Simulation summary

At the r2SCAN level, LiSn2As2 (#166) shows an atomic volume of 23.8 Å³ per atom. At the HSE06 level, SrBe4CdAs4 (#164) shows a calculated electronic band gap of 0.73 eV. At the r2SCAN+U level, KCu2MoF6 (#149) shows a calculated density of 4.07 g/cm³ and a ΔE vs. competing phases of 331 meV per atom. According to r2SCAN, BaOs2O6 (#12) has a calculated electronic band gap of 0.99 eV. At the r2SCAN level, TlInS2-III (P63/mmc) shows an atomic volume of 24.2 Å³ per atom. In experiments on it, the volume is 23.43 Å³/atom (diffraction). According to HSEsol, Cs2SbICl5 (#123) has an atomic volume of 34.3 Å³ per atom. At the r2SCANh level, LiAlSe2 (lithium aluminum selenide) (#33) shows a total magnetic moment per atom of 0.00 μ_B/atom. According to PBE, BaAl2 (I41/amd) has a total magnetic moment per atom of 0.00 μ_B/atom. According to HSE06, LiHS·H2O (#31) has a calculated electronic band gap of 5.32 eV. According to r2SCAN, U2Pt2In (#127) (without spin polarization) has a calculated density of 15.16 g/cm³, an atomisation energy per atom of 5.43 eV/atom and an electronic density of states at the Fermi level N(EF) of 3.244 per eV per atom. At the r2SCAN+U level, CoAlVO5 (#15) shows a total magnetic moment per atom of 0.00 μ_B/atom. According to GLLB-SC, perovskite calcium stannate has a calculated GLLB-SC direct–fundamental gap difference of 0.06 eV.